Simulation summary

6H-SiC (P63mc), started as P63mc by DFT (LDA) → transverse elastic wave velocity in the polycrystal 7.665 km s⁻¹, θ$_D$^el 1158 K; vs expt.: Debye temperature = 1200 K (6H, 300 K); SiC (phase not stated): transverse speed of sound = 7.57 km/s (typical polycrystalline ceramic, density 3.16 g/cm3)
ordered AlP$_{0.5}$As$_{0.5}$ (#160) by PBE+D3(BJ) → transverse elastic wave velocity in the polycrystal 3.768 km s⁻¹, θ$_D$^el 446.9 K
AgCuIn2Se4 (Aem2) by PET-OMat-S (machine-learned potential) → transverse elastic wave velocity in the polycrystal 1.705 km s⁻¹, θ$_D$^el 189.6 K
F$_6$TiTl$_2$ (#164) by DFT (PBE) (remark: doubtful) → transverse elastic wave velocity in the polycrystal 0.909 km s⁻¹, θ$_D$^el 118.0 K
Ge2Si (Pmn21) by GFN1-xTB (tight binding) → transverse elastic wave velocity in the polycrystal 3.016 km s⁻¹, θ$_D$^el 349.3 K
O$_6$Sr$_2$TiZr (#124) by rigid-ion Morse (force field) → transverse elastic wave velocity in the polycrystal 4.278 km s⁻¹, θ$_D$^el 599.5 K
HfN$_3$Zr$_2$ (#65) by PET-OMat-S (machine-learned potential) → transverse elastic wave velocity in the polycrystal 3.760 km s⁻¹, θ$_D$^el 544.6 K
beta-N$_4$Sn$_3$ (#176) by SevenNet-l3i5 (machine-learned potential) → transverse elastic wave velocity in the polycrystal 2.531 km s⁻¹, θ$_D$^el 326.9 K
BGaP$_2$ (#115) by DFT (PBE) → transverse elastic wave velocity in the polycrystal 4.630 km s⁻¹, θ$_D$^el 605.6 K
Si (Ia-3) by MACE-MPA-0 (machine-learned potential) → transverse elastic wave velocity in the polycrystal 4.442 km s⁻¹, θ$_D$^el 553.0 K; vs expt.: Debye temperature = 517 K (polycrystal, calorimetric, low-temperature heat capacity); Si (Fd-3m): transverse speed of sound = 5.41 km/s
HfN$_8$Si$_5$ (#6) by GFN1-xTB (tight binding) → transverse elastic wave velocity in the polycrystal 3.584 km s⁻¹, θ$_D$^el 523.6 K
PdPtSi$_2$ (#9) by PET-MAD-S 1.6 (machine-learned potential) → transverse elastic wave velocity in the polycrystal 2.676 km s⁻¹, θ$_D$^el 362.0 K
TaW (#65) by DFT (PBE) → transverse elastic wave velocity in the polycrystal 2.069 km s⁻¹, θ$_D$^el 269.6 K
CsCl-type AlNi by DFT (PBEsol) → transverse elastic wave velocity in the polycrystal 3.599 km s⁻¹, θ$_D$^el 527.0 K, elastic stiffness c11 222.7 GPa, elastic stiffness c12 148.2 GPa, elastic stiffness c13 146.9 GPa, elastic stiffness c33 226.5 GPa; vs expt.: C11 = 204.6 GPa (single crystal), C12 = 143 GPa (B2, single crystal, 298 K)
Se$_2$Zr (#141) by GFN1-xTB (tight binding) → transverse elastic wave velocity in the polycrystal 2.209 km s⁻¹, θ$_D$^el 247.1 K
Al$_3$As$_2$P (#156) by revPBE+D3(BJ) → transverse elastic wave velocity in the polycrystal 3.645 km s⁻¹, θ$_D$^el 435.2 K